Calculated properties

crystal	space group	case	functional	remark	result	experiment
tetragonal KAlTe₂	P4₂/m, no. 84	biaxial ε_∥ = -3%, (001) plane	rVV10	-	computed smallest direct gap 2.049 eV	-
NaScTe2	R-3m	-	MACE-MPA-0 (machine-learned potential)	-	lowest optical phonon at the zone centre (negative if imaginary) 83.77 cm⁻¹	-
monoclinic InB₃P₄	Cm, no. 8	-	rSCAN	doubtful: it includes the strain energy of another functional's geometry	formation energy 0.02 eV/atom	-
monoclinic C₁₆H₂₄Cl₄CuN₂	C2, no. 5	-	PBEsol+SOC	-	net magnetic moment 0.02 μB/atom	-
trigonal SiBi₄Te₇	P3̄m1, no. 164	biaxial ε_∥ = +1.5%, (0001) plane	DFT (LDA)	-	computed smallest direct gap 0.364 eV	-
tetragonal Pb₄HgS₄Te	I4/m, no. 87	-	MACE-MPA-0 (machine-learned potential)	-	elastic constant C44 8.90 GPa; Poisson's ratio (Hill average) 0.172; longitudinal speed of sound in a polycrystal 2.149 km/s; transverse speed of sound in a polycrystal 1.352 km/s; elastic Debye temperature 142.1 K	-
orthorhombic C₅H₅BrClN	Pca2₁, no. 29	at 0.5 gigapascals	HISS	-	computed smallest direct gap 4.581 eV	-
monoclinic ordered Cs₂Cd₀.₅Zn₀.₅Ge	C2/m, no. 12	-	TASK	-	computed band gap 1.09 eV	-
β-NaFeO2-type ZnGeN₂	-	-1% uniaxial strain parallel to [001]	DFT-r2SCAN	-	longest distance from Ge to its first shell of neighbours 1.867 Å; mean transverse strain 0.202 %	-
hexagonal VGe₂	P6₂22, no. 180	-	DFT-HSE06	-	density of states within about 0.2 eV of the Fermi level 0.434 states/eV per atom; shear modulus (Hill average) 123.3 GPa; Young's modulus (Hill average) 294.2 GPa; elastic constant C11 303.6 GPa; elastic constant C12 70.15 GPa; elastic constant C13 75.26 GPa	-
monoclinic Mo₅Ni₂	C2/m, no. 12	-	DFT-r2SCAN	-	volume 14.3 Å³/atom	-
inverse spinel Mg₂TiO₄	Imma, no. 74	-	DFT-PBEsol	-	lattice constant a 5.928 Å; lattice constant b 5.960 Å; lattice constant c 8.472 Å; density 3.560 g/cm³; mean distance to the nearest neighbour 1.968 Å; shortest distance from Mg to its first shell of neighbours 1.959 Å	Mg2TiO4 (Fd-3m): density 3.52 g/cm³ (293 K)
monoclinic CrRu₂	C2/m, no. 12	-	DFT-r2SCAN	-	density of states within about 0.2 eV of the Fermi level 0.975 states/eV per atom	-
β-Zn₂P₂O₇	-	-	DFT-r2SCAN	-	onset of strong absorption (10 per μm) 6.845 eV; reflectance at 589 nm 7.175 %; refractive index at 589 nm 1.732; extinction coefficient at 589 nm 0.000; refractive index at 193 nm 2.035; extinction coefficient at 193 nm 0.092	-
phenanthrene (C₁₄H₁₀)	-	at 2 gigapascals	r²SCAN+D3(BJ)	-	longest distance from H to its first shell of neighbours 1.084 Å; change in volume -11.18 %	-
trigonal Bi₂Se₃	P31c, no. 159	-	MACE-MPA-0+D3(BJ) (machine-learned potential)	-	volume 28.6 Å³/atom	Bi2Se3 (R-3m): volume 28.38 Å³/atom (diffraction)